LDA gives Cu3Au-type Pt3Zn (remark: doubtful) a density of states N(E) averaged over approximately E_F ± 0.2 eV of 0.831 states/eV per atom. PET-OMat-S (machine-learned potential) predicts that ordered Mg0.25Zn0.75O (I-42m) (+0.75% biaxial strain in the (100) plane) has an average volume per atom of 12.4 A^3/atom. GFN1-xTB (tight binding) predicts that NaCl-type AgCl (+1% biaxial strain in the (001) plane, other dimensions held) has a harmonic mean of the directional hole effective masses of 0.980 m₀, an energy difference ΔE with respect to the unstrained lattice of 1.924 meV/atom and a mean biaxial stress (tension positive) of 1.367 GPa. PBE+D3(BJ) predicts that an ultrathin sheet of InSbTe3 (+1.6% biaxial strain in its plane) (remark: doubtful) has an ionization potential of 5.29 eV. PBEsol predicts that orthorhombic BaF2 (Pnma) has an electron effective mass m* of 0.56 m₀. GFN1-xTB (tight binding) predicts that indium gallium phosphide (InGa5P6) (Cm) has an incompressibility of 71 GPa. PET-MAD-S 1.6 (machine-learned potential) gives hafnium niobium nitride (HfNb2N3) (I4/mmm) (-1% uniaxial strain along [001]) an average volume per atom of 11.1 A^3/atom. PBEsol predicts that inverse spinel MgGa2O4 (Imma) has a formation enthalpy of -2.26 eV atom⁻¹. BLYP gives ordered Ga0.4Al0.6Sb (R3m) an average volume per atom of 32.3 A^3/atom. GFN1-xTB (tight binding) predicts that niobium tungsten molybdenum sulfide (NbWMo2S8) (P3m1) has a lowest optical phonon frequency at Γ (imaginary shown as negative) of 11.68 cm-1. Measurements on Li3As (P63/mmc) find a volume of 16.27 Å³/atom (diffraction). PBE gives lithium arsenide (Li3As) (P6/mmm) an average volume per atom of 21.7 A^3/atom. In the lab, unstrained AlCl3 (C2/m) shows a volume of 22.09 Å³/atom (diffraction). PBE+D3(BJ) predicts that aluminum chloride (AlCl3) (C2/m) (-1% uniaxial strain along [010]) has an average volume per atom of 22.2 A^3/atom. vdW-DF-cx predicts that niobium platinum telluride (NbPt2Te6) (C2/m) has an average volume per atom of 26.3 A^3/atom. PBE gives fluorite-type AuGa2 a formation enthalpy of -0.25 eV atom⁻¹. LDA gives indium gallium aluminum antimonide (InGa2Al3Sb6) (Pm) a computed E_gap of 0.30 eV. GW (G₀W₀@PBE) predicts that GaAlPSb (P3m1) has a computed E_gap of 0.77 eV. MACE-MPA-0+D3(BJ) (machine-learned potential) gives NaCoO2 (Pmmn) (+2% uniaxial strain along [001]) an average volume per atom of 10.5 A^3/atom. In experiments on HfO2 (P21/c), the volume is 11.53 Å³/atom (diffraction). PET-OMat-S (machine-learned potential) gives o-HfO2 (Pca21) an average volume per atom of 11.2 A^3/atom. PBEsol predicts that Ba2ZrSnO6 (Fm-3m) has a lowest optical phonon frequency at Γ (imaginary shown as negative) of 35.76 cm-1, a mean high-frequency relative permittivity of 4.648, a zero-frequency electronic refractive index (directional average) of 2.156 and a refractive index difference n_e − n_o of 0.000. PBEsol predicts that Sn3C5 (P-43m) (remark: without LO-TO splitting) has a highest optical phonon frequency at Γ of 682 cm-1. r2SCAN gives yttrium aluminum nitride (YAl4N5) (C2/m) an electron effective mass m* of 0.56 m₀. When NbRh3 (Pm-3m) is measured, the volume is 14.43 Å³/atom (diffraction). CHGNet 0.3.0 (machine-learned potential) predicts that L12 NbRh3 has an average volume per atom of 14.9 A^3/atom. HSE06 gives an ultrathin sheet of molybdenum selenide (MoSe2) (+2% uniaxial strain in its plane, at right angles to a shortest lattice vector) an ionization potential of 5.74 eV. In the lab, Al2Cu (I4/mcm) shows a volume of 14.96 Å³/atom (diffraction). EAM (force field) gives θ-Al2Cu an average volume per atom of 14.7 A^3/atom. SCAN gives yttrium lutetium oxide (YLuO3) (P3m1) (-1% biaxial strain in the (0001) plane) a harmonic mean of the directional hole effective masses of 0.957 m₀. HSE06 predicts that scandium indium aluminum nitride (Sc2InAlN4) (P2/m) has a computed min. direct gap of 2.723 eV. r2SCAN gives indium gallium oxide (InGaO3) (R3c) an electron effective mass m* of 0.21 m₀. LDA predicts that AgSn intermetallic (Pm-3m) has a density of states N(E) averaged over approximately E_F ± 0.2 eV of 0.371 states/eV per atom. MACE-MPA-0 (machine-learned potential) predicts that Sr8Sb4OH2 (I4/mmm) has an average volume per atom of 29.0 A^3/atom. PBEsol predicts that YAl2GaN4 (I4/mmm) has a computed E_gap of 1.68 eV. r2SCAN gives TiNb7 intermetallic (P2/m) an average Nb-site bond length (8 nearest neighbors) of 2.852 angstrom. PBE+rVV10L predicts that AlWRu intermetallic (I4mm) (at 16 GPa) has an average volume per atom of 13.6 A^3/atom.